crystal & symmetry & method & remark & theoretical E$_{g}$ [eV] & experiment \\
\hline
trirutile-type Bi$_{2}$MgO$_{6}$ & - & G0W0 with spin-orbit coupling & - & 1.2 & band gap = 1.8 eV (approximate, n-type conducting) \\
Cd$_{2}$OTe & I$\bar{4}$2d, No. 122 & HSE06 & - & 0.4 & - \\
CuTaWO$_{7}$ & C2/c, No. 15 & r2SCAN+rVV10 & - & 0.8 & - \\
PbTiO$_{2}$ & C2/m, No. 12 & r2SCAN+U+rVV10 & - & 0.0 & - \\
WIr$_{12}$In$_{3}$B$_{2}$ & P$\bar{4}$m2, No. 115 & r²SCAN & - & 0.0 & - \\
antiperovskite Ca$_{3}$SnO & Pm$\bar{3}$m, No. 221 & r²SCAN & without spin-orbit coupling & 0.1 & - \\
BiS2 & Cmc21 & r2SCAN+rVV10 & - & 1.2 & BiS2 (C2/m): optical gap = 1.1 eV (at an unstated temperature, by UV-Vis-NIR spectroscopy) \\
Bi$_{2}$ZnFeTe$_{5}$ & P$\bar{3}$m1, No. 164 & HSE06+D3 & - & 0.9 & - \\